First-principles data

BiS$_{3}$Sb in Pnma, no. 62 was studied in r2SCAN, where its r2SCAN gap without SOC equals 1.37 eV.
ordered K$_{0.5}$Na$_{0.5}$InBr$_{3}$ in R3, no. 146 was studied in r2SCAN, where its r2SCAN gap without SOC equals 1.78 eV.
PaHS2 in R3m was studied in r2SCAN, where its r2SCAN gap without SOC equals 1.62 eV.
Within r2SCAN, Al$_{2}$NaO$_{6}$P in C2/c, no. 15 is found to have a r2SCAN gap without SOC of 5.31 eV.
Within r2SCAN, C$_{13}$H$_{22}$SSi$_{2}$ in P$\bar{1}$, no. 2 is found to have a r2SCAN gap without SOC of 2.22 eV.
BaO$_{8}$P$_{2}$Pd in C2/m, no. 12 was studied in r2SCAN, where its r2SCAN gap without SOC equals 1.29 eV.
Ge$_{2}$O$_{8}$Ra$_{3}$Zn in P$\bar{3}$m1, no. 164 was studied in r2SCAN, where its r2SCAN gap without SOC equals 3.63 eV.
BiLaOSe$_{2}$ in P4/nmm, no. 129 was studied in r2SCAN, where its r2SCAN gap without SOC equals 0.89 eV.
F$_{4}$La$_{2}$Se in R$\bar{3}$m, no. 166 was studied in r2SCAN, where its r2SCAN gap without SOC equals 3.39 eV.
alpha-stannous sulfide in Pnma, no. 62 was studied in r2SCAN, where its r2SCAN gap without SOC equals 0.48 eV. Measurements on it find a band gap of 1.1 eV.
Within r2SCAN, BaNNbO$_{2}$ in P4mm, no. 99 is found to have a r2SCAN gap without SOC of 1.83 eV. Measurements on BaNNbO2 (alloy, Pm-3m) find a band gap of 1.7 eV.
Within r2SCAN, CdPdF$_{6}$ (cadmium palladium fluoride) in R$\bar{3}$, no. 148 is found to have a r2SCAN gap without SOC of 2.37 eV.
ordered Ga$_{0.5}$Al$_{0.5}$Se in I4/mcm, no. 140 was studied in r2SCAN, where its r2SCAN gap without SOC equals 0.32 eV.
SrRe$_{2}$O$_{8}$ (strontium perrhenate) in P$\bar{3}$m1, no. 164 was studied in r2SCAN, where its r2SCAN gap without SOC equals 4.44 eV.
Within r2SCAN, Rb2BeO2 in P21/c is found to have a r2SCAN gap without SOC of 3.42 eV.
Within r2SCAN, CaAl$_{2}$F$_{8}$ (calcium aluminum fluoride) in C2/c, no. 15 is found to have a r2SCAN gap without SOC of 8.39 eV.
RbAg$_{3}$HfSe$_{4}$ (rubidium silver hafnium selenide) in P$\bar{4}$3m, no. 215 was studied in r2SCAN, where its r2SCAN gap without SOC equals 1.51 eV.
BaCaISb in R$\bar{3}$m, no. 166 was studied in r2SCAN, where its r2SCAN gap without SOC equals 2.15 eV.
Within r2SCAN, ordered RbYSe$_{1.5}$S$_{0.5}$ in P3m1, no. 156 is found to have a r2SCAN gap without SOC of 2.31 eV.
Within r2SCAN, BaCrO$_{4}$ (barium chromate(VI)) in Pnma, no. 62 is found to have a r2SCAN gap without SOC of 3.23 eV. Measurements on it find a band gap of 2.63 eV (powder, UV-visible diffuse reflectance).
Fr$_{3}$Sr$_{2}$F$_{7}$ (francium strontium fluoride) in I4/mmm, no. 139 was studied in r2SCAN, where its r2SCAN gap without SOC equals 6.14 eV.
Within r2SCAN, monoclinic Na$_{3}$O$_{12}$P$_{3}$Sc$_{2}$ in Cc, no. 9 is found to have a r2SCAN gap without SOC of 5.40 eV.
Within r2SCAN, K$_{2}$NaInBr$_{6}$ (potassium sodium indium bromide) in P2$_{1}$/c, no. 14 is found to have a r2SCAN gap without SOC of 3.21 eV.
Within r2SCAN, C$_{10}$H$_{28}$Cl$_{4}$N$_{4}$O$_{4}$ in P$\bar{1}$, no. 2 is found to have a r2SCAN gap without SOC of 5.86 eV.